CoF8Na5 (space group No. 166) by r²SCAN => net magnetic moment 0.29 μB/atom
rutile-type F2Mn by LDA => largest spin moment on one atom 4.440 μB; vs experiment: ordered moment = 5 μB (rutile, for Mn)
HfO9Sr3Ti2 (space group No. 123), -1.6% isotropic strain within the (110) plane by HSE => calculated band gap 3.30 eV
CuSn (space group No. 191), +2.4% isotropic strain within the (0001) plane by r²SCAN+rVV10 => density of states within about 0.2 eV of the Fermi level 0.369 states/eV per atom, energy relative to the unstrained cell 5.159 meV/atom, mean in-plane stress, positive in tension 1.630 GPa
YNbO4 (space group P-4m2) by GGA-PBE => volume 11.7 Å³/atom; vs experiment: YNbO4 (C2/c): volume = 12.22 Å³/atom (diffraction)
GaAl2N3 (space group P63mc), +5.4% shear strain between [1-100] and [0001] by revPBE+D3(BJ) => hole mass (harmonic mean over directions) 0.688 m_e
TaSiC2 (space group P3m1) by GGA-PBEsol => calculated band gap 0.00 eV
Hg2Mn2N (space group No. 65) by PET-OMat-S (machine-learned potential) => formation energy 0.57 eV/atom
In4S2SeTe (space group No. 160) by SevenNet-0+D3(BJ) (machine-learned potential) (remark: without LO-TO splitting) => highest zone-center phonon frequency 257 cm-1
AlGa3In2Sb6 (space group No. 156) by PBE+D3(BJ) => lowest optical phonon at the zone centre (negative if imaginary) 24.50 cm⁻¹
Co2FeMn (space group No. 10) by MEAM (force field) => volume 11.4 Å³/atom
Pb4SSe2Te (space group No. 160) by LAK (remark: doubtful) => hole mass (harmonic mean over directions) 0.170 m_e
ErO8V2Y (space group No. 82), +3% isotropic strain within the (001) plane by HSE => largest spin moment on one atom 2.958 μB
AlGaN6Sc4 (space group No. 12), +0.8% isotropic strain within the (001) plane by GGA-PBEsol => longest distance from N to its first shell of neighbours 2.324 Å, strain normal to the (001) plane -0.346 %
Al3Ni2Pt (space group No. 42), +2.4% strain along [100], no Poisson relaxation by GGA-PBEsol => density of states within about 0.2 eV of the Fermi level 0.397 states/eV per atom, energy relative to the unstrained cell 5.856 meV/atom, uniaxial stress, positive in tension 5.758 GPa
BaCaTi2O6 (space group P4/mmm), at 8 GPa by rigid-ion Morse (force field) => volume 11.6 Å³/atom
CdCs4HgTe2 (space group No. 166) by GGA-PBE => lattice constant a 6.459 Å, lattice constant c 31.64 Å, density 4.794 g/cm³, mean distance to the nearest neighbour 3.947 Å, shortest distance from Hg to its first shell of neighbours 3.943 Å, longest distance from Hg to its first shell of neighbours 3.951 Å
GaPt7 (space group No. 225), with the lattice vectors of LiPt7 by GGA-PBE => density of states within about 0.2 eV of the Fermi level 1.080 states/eV per atom
alpha-Ta by PBE+D3(BJ)-ATM+SOC => bulk modulus 206 GPa; vs experiment: bulk modulus = 191.6 GPa (single crystal, resonant ultrasound spectroscopy)
rutile HfO2 (space group No. 136) by GGA-PBEsol => density 9.444 g/cm³, mean distance to the nearest neighbour 2.076 Å, lattice constant a 4.811 Å, lattice constant c 3.198 Å, mean distance from the Hf site to its 6 nearest neighbours 2.077 Å; vs experiment: HfO2 (phase not stated): density = 10.2 g/cm³
Nb2O5 (space group No. 55), +1.5% isotropic strain within the (010) plane by GGA-PBE => longest distance from Nb to its first shell of neighbours 2.101 Å
AgBr2Na (space group No. 156) by GGA-PBEsol => volume 24.4 Å³/atom
ordered Al0.5In0.5N (space group No. 160), -1% isotropic strain within the (0001) plane by GGA-PBEsol => strain normal to the (0001) plane 0.516 %
cryolite-type F6LuNa3 by r²SCAN => mean electron effective mass 0.56 m_e